zinc-blende GaP (F-43m) by PBE+D4 -> relative permittivity εr (electronic contribution, averaged over directions) 10.33, static refractive index n(0) averaged over directions 3.214, birefringence (ne − no) 0.000; vs observed: electronic permittivity 9.1 (cubic), refractive index 3.02
trigonal CdSb2O6 (P-31m, #162) by AM05 -> electron band mass 0.20 m₀
rhombohedral ZnSiN2 (zinc silicon nitride) (R-3m, #166), +1.6% biaxial (0001) strain at constant perpendicular cell length by GGA-PBEsol -> calculated direct gap Eg,dir 2.588 eV
hexagonal VNbC2 (P-6m2, #187) by AM05 -> E_form -0.32 eV per atom
perovskite KMgF3 (Pm-3m) by DFT-LDA -> calculated VBM–CBM gap 6.97 eV
ilmenite magnesium titanium trioxide, 7.5 GPa by GGA-PBEsol -> B0 207 GPa; vs observed: MgTiO3 (R-3): bulk modulus 161 GPa (single crystal, high-pressure single-crystal X-ray diffraction)
tetragonal HfZr2C3 (I4/mmm, #139) by GGA-PBEsol (remark: without LO-TO splitting) -> highest-frequency Γ mode without LO–TO splitting 604 cm^-1
hexagonal TiMo2CN2 (P-6m2, #187) by SevenNet-0 (machine-learned potential) (remark: without LO-TO splitting) -> highest-frequency Γ mode without LO–TO splitting 589 cm^-1